Calculated properties

- cuprite-type silver oxide: HSE06 hybrid DFT calculated max. energy gap near EF 1.387 eV, calculated ε(lowest unoccupied) − ε(highest occupied) 1.387 eV; vs observed: band gap = 1.35 eV (approximate)
- Ba2PCl(11-20) surface in R-3m, No. 166, 6.9 Å thick film: r2SCAN meta-GGA ionisation energy 2.90 eV
- ThOs2Si2 in I4/mmm, No. 139: rVV10 calculated bandgap energy 0.00 eV
- WS2 (tungsten disulfide) in P63/mmc, No. 194, freestanding sheet, 2 ML: optB88-vdW conduction band minimum below the vacuum level 4.14 eV; vs observed: WS2 (R3m): electron affinity = 3.62 eV (film, 1 layer, inverse photoemission with UPS)
- YTaO4 (yttrium tantalate) in P21, No. 4, (100) face, 10.3 Å thick film: DFT (PBE) nearest-neighbor distance averaged over all atoms 2.006 Å, slab thickness between the outermost nuclei 9.644 Å, shortest nearest-neighbor distance 1.844 Å
- HfO2 (hafnium oxide) in Pca21, No. 29, (010) face, 10.1 Å thick film: DFT-LDA conduction band minimum below the vacuum level 4.14 eV; vs observed: HfO2 (phase not stated): electron affinity = 2.7 eV
- AgCuAl2O4 in P-6m2, No. 187: SevenNet-l3i5 (machine-learned potential) cell volume per atom 10.8 Å3/atom
- RhCo(010) surface in Amm2, No. 38, 5.5 Å thick film: r2SCAN meta-GGA (remark: doubtful) workfunction 4.68 eV
- ordered ZnS0.2Se0.4Te0.4 in Cm, No. 8, neutral Se_Te center (site 1 of 2), 30-atom supercell, referenced to the pure elements: WC (remark: doubtful: it includes the strain energy of another functional's geometry) defect formation energy -0.91 eV
- AgTlSe(010) surface in Pnma, No. 62, 11.5 Å thick film: DFT-LDA calculated Eg (direct) 1.011 eV
- ordered W0.5Mo0.5 in Cmmm, No. 65: PW91 DOS near EF (about ±0.2 eV) 0.545 states/eV per atom
- TaMoSe3Te in P3m1, No. 156: r2SCAN meta-GGA (remark: doubtful) DOS near EF (about ±0.4 eV) 0.407 states/eV per atom
- ordered Ba0.5Sr0.5TiO3 in Amm2, No. 38, N_O center (site 1 of 4), on 1 of 18 sublattice sites: DFT (PBEsol) net magnetic moment of the simulation cell (spin only) 1 μ_B, max. atomic spin moment ms 0.458 μ_B
- Cs3Mg3Br5Cl4 in P-1, No. 2: PBEsol+D3(BJ) formation energy per atom -2.20 eV atom⁻¹
- ordered In0.5Ga0.5Se in P63mc, No. 186, freestanding sheet, 2 ML: optB88-vdW (remark: doubtful) conduction band minimum below the vacuum level 4.91 eV
- ordered GaTe0.375Se0.125S0.5, freestanding sheet: DFT (PBEsol) formation energy per atom -0.48 eV atom⁻¹
- Zn2SSe in P3m1, Fe substituting for Zn (next to 3 S and 1 Se), under +3% of biaxial strain in the (0001) plane, 1 in 18: DFT (PBE) net magnetic moment of the simulation cell (spin only) 4.001 μ_B, max. atomic spin moment ms 3.330 μ_B
- zinc-blende GaN in F-43m, (110) surface, 9.5 Å film: DFT (PBE) ionisation energy 5.81 eV; vs observed: GaN (P63mc): ionisation energy = 7.5 eV (p-type; sum of electron affinity and band gap)
- ZrWC2 in P-6m2, (11-20) surface, 7.6 Å film: DFT (PBEsol) workfunction 3.45 eV
- ordered In0.5Ga0.5P0.5As0.5(11-20) surface in R3m, No. 160, 10.3 Å thick film: DFT (PBE) conduction band minimum below the vacuum level 4.08 eV
- ordered InAs0.25Sb0.75 in Amm2, No. 38: DFT-LDA cell volume per atom 31.8 Å3/atom
- ordered ScIn0.5Ga0.5O3 in R3, No. 146, neutral V_Sc center (site 2 of 2), 40 atoms/cell: DFT (PBE) net magnetic moment of the simulation cell (spin only) 3 μ_B, max. atomic spin moment ms 0.540 μ_B
- TiGeSi(001) surface in C2/c, No. 15, 8.6 Å thick film: DFT (PBEsol) workfunction 3.89 eV
- L10 NiCu in P4/mmm: DFT-LDA a-axis lattice constant 2.436 Å, c-axis length 3.504 Å, crystal density 9.764 g/cm³, nearest-neighbor distance averaged over all atoms 2.436 Å, shortest nearest-neighbor distance 2.436 Å
- InGaAlN3 in Cm, No. 8, S_N center (next to 3 Ga and 3 In), +1.5% equibiaxial strain parallel to (11-20), S doping level 8.33%: DFT (PBE) a-axis lattice constant 5.408 Å, cell length b 3.159 Å, c-axis length 7.723 Å, mean dopant–neighbour distance over the 6 closest atoms 2.412 Å, per-atom volume change ΔV/V0 3.462 %
- ordered GaP0.5As0.5(11-20) surface in R3m, No. 160, 5.8 Å thick film: DFT-LDA calculated bandgap energy 0.15 eV; vs observed: bulk GaP0.5As0.5 (alloy, F-43m): band gap = 2.0 eV (300 K)
- FeSi-type RuSi in P213: MACE-MPA-0 (machine-learned potential) cell volume per atom 13.2 Å3/atom
- Ag2ReTcO8 in I-4: MACE-MPA-0 (machine-learned potential) formation energy per atom -1.32 eV atom⁻¹
- CoFe in Cmme, (010) surface, 8.1 Å film: DFT (PBE) workfunction 4.83 eV
- Sc2AlIn3N6 in Cm, No. 8: DFT (PBE) (remark: doubtful: it includes the strain energy of another functional's geometry) formation energy per atom -0.70 eV atom⁻¹
- Ti2CO2(100) surface in I-4m2, No. 119, 8.2 Å thick film: DFT (PBEsol) surface formation energy 1.29 J m-2
- Rb2SiBrI5(100) surface in I4mm, No. 107, 7.9 Å thick film: DFT (PBEsol) surface formation energy 0.08 J m-2